Compound; Symmetry; System; Functional; Remark; Volume [Å³ per atom]; experiment
wurtzite InAs; -; biaxially strained by -3% in the (0001) plane; GFN1-xTB (tight binding); -; 27.1; unstrained InAs (F-43m): volume 27.79 Å³/atom (diffraction)
CaF2; P42/mnm, tetragonal; biaxially strained by +2.4% in the (001) plane; PET-MAD-S 1.6+D3(BJ) (machine-learned potential); -; 16.2; unstrained CaF2 (Fm-3m): volume 13.59 Å³/atom (diffraction)
HfPtSi2; Pmn21; -; PET-OMAD-S (machine-learned potential); -; 15.2; -
Zr3Ti3In2C2; P-4m2, tetragonal; biaxially strained by +1.5% in the (001) plane; MACE-MPA-0 (machine-learned potential); -; 17.6; -
cubic PbTiO3; -; at p = 4 GPa; WC; -; 11.8; PbTiO3 (P4mm) at ambient pressure: volume 12.62 Å³/atom (298 K, diffraction)
CuNi2O3; Cmcm, orthorhombic; -; MACE-MPA-0 (machine-learned potential); doubtful: it relaxed to a cell whose proportions differ from the given one's by over 8%; 9.5; -
MgZnSe2; R-3m; -2% uniaxial strain along [0001]; PET-OMat-S (machine-learned potential); -; 20.0; -
Bi4SbO4I; C2/m; -; r2SCAN; -; 21.1; -
Ge; P43212; -; GFN1-xTB (tight binding); -; 22.4; volume 20.45 Å³/atom (diffraction)
rutile GeO2; P42/mnm; -2% uniaxial strain along [100]; LDA; -; 9.0; unstrained GeO2 (P42/mnm): volume 9.22 Å³/atom (diffraction)
CuCl; Fm-3m, cubic; -; RPBE; -; 18.2; CuCl (P63mc): volume 21.25 Å³/atom (diffraction)
chalcopyrite CuInSe2; I-42d, tetragonal; at p = 1 GPa; PBE; -; 25.0; CuInSe2 (I-42d) at ambient pressure: volume 24.29 Å³/atom (diffraction)
Li7Sn2; Cmmm, orthorhombic; under uniaxial strain of +0.5% in the [010] direction; PET-OMAD-S (machine-learned potential); -; 17.3; unstrained Li7Sn2 (Cmmm): volume 17.84 Å³/atom (diffraction)
PtNiGa2; P4/mmm, tetragonal; -; r2SCAN; -; 13.4; -
LaLuAl2O6; P4/mmm; -; PET-OMAD-S+D3(BJ) (machine-learned potential); -; 10.2; -
WMoS3Te; P3m1, trigonal; biaxially strained by -4.5% in the (0001) plane; MACE-MPA-0+D3(BJ) (machine-learned potential); -; 18.0; -